crystal & space group & method & volume [Å³ per atom] & observed \\
\hline
rhombohedral Hf$_{2}$GeTe$_{2}$ & R-3m & DFT (r2SCAN) & 26.5 & - \\
PbBiAlTiO6 & P4/m & DFT (PBEsol) & 13.9 & - \\
La2SnO5 & Pnma & DFT (r2SCAN) & 16.4 & - \\
Hf4Ta2InPbB8 & P3m1 & DFT (r2SCAN) & 13.1 & - \\
tetragonal Sr$_{3}$Fe$_{2}$TiO$_{9}$ & P4/mmm & r2SCAN+U & 11.6 & - \\
KIr4Zn2As2 & P4/mmm & DFT (r2SCAN) & 18.0 & - \\
tetragonal ordered MgSe$_{0.2}$S$_{0.8}$ & I4/mmm & HSE06+D3 & 17.3 & - \\
trigonal nickel gallium sulfide & P-3m1 & r2SCAN+rVV10 & 19.4 & - \\
tetragonal Ru$_{2}$TiAl & P4/mmm & DFT (r2SCAN) & 13.8 & - \\
rhombohedral Co$_{24}$Zn$_{7}$GaN$_{6}$ & R-3m & DFT (r2SCAN) & 10.5 & - \\
ScHf7N10 & P1 & DFT (r2SCAN) & 12.7 & - \\
monoclinic ordered Ba$_{0.5}$Ca$_{0.5}$H$_{2}$ & P2$_{1}$/c & DFT (r2SCAN) & 15.2 & - \\
TiV2O7 & Pa-3 & DFT (r2SCAN) & 15.7 & - \\
La2AlP3 & Pnma & DFT (r2SCAN) & 23.6 & - \\
monoclinic Ca$_{5}$LaCoGe$_{5}$ & P2$_{1}$/m & DFT (r2SCAN) & 25.3 & - \\
monoclinic CuZn$_{2}$AlS$_{4}$ & Pc & hybrid DFT (HSE06) & 19.3 & - \\
monoclinic Mg$_{11}$Mo$_{12}$O$_{48}$ & C2/m & r2SCAN+U & 13.4 & - \\
KLa3GeTe3 & I4132 & r2SCAN+rVV10 & 34.8 & - \\
monoclinic TaPt$_{3}$ & P2$_{1}$/m & DFT (r2SCAN) & 15.6 & volume = 15.35 Å³/atom (diffraction) \\
tetragonal Co$_{3}$Mn$_{4}$O$_{14}$ & P4$_{2}$/mnm & r2SCAN+U+rVV10 & 8.9 & - \\
tetragonal Nb$_{2}$Ni$_{8}$TlSb$_{2}$ & I4/mmm & DFT (r2SCAN) & 16.0 & - \\
cubic Ca$_{6}$MgCu$_{22}$ & Fm-3m & BEEF-vdW & 16.9 & - \\
monoclinic ordered Hf$_{0.25}$Ti$_{0.75}$O$_{2}$ & P2/c & hybrid DFT (HSE06) & 10.7 & - \\
PdSn4 & P3121 & DFT (r2SCAN) & 24.4 & PdSn4 (Aea2): volume = 23.55 Å³/atom (diffraction) \\
orthorhombic La$_{2}$YMgO$_{5}$Cl & Pcca & r2SCAN+rVV10 & 15.0 & - \\
triclinic Sr$_{16}$Co$_{7}$AuMo$_{8}$O$_{48}$ & P-1 & r2SCAN+U & 12.6 & - \\
tetragonal Hf$_{18}$Si$_{19}$ & P-4m2 & DFT (r2SCAN) & 17.0 & - \\
TaRu & P4/mmm & DFT (r2SCAN) & 15.7 & volume = 15.79 Å³/atom (diffraction) \\
rhombohedral Sr$_{3}$GeO & R-3 & DFT (r2SCAN) & 28.6 & Sr3GeO (Pnma): volume = 25.73 Å³/atom (diffraction) \\
cubic KAu$_{3}$Te$_{4}$ & Pm-3n & DFT (r2SCAN) & 30.1 & - \\
orthorhombic CaYNi$_{4}$Si$_{4}$ & Cmmm & DFT (r2SCAN) & 14.9 & - \\
SrAgGa6 & P4/mmm & DFT (r2SCAN) & 20.3 & - \\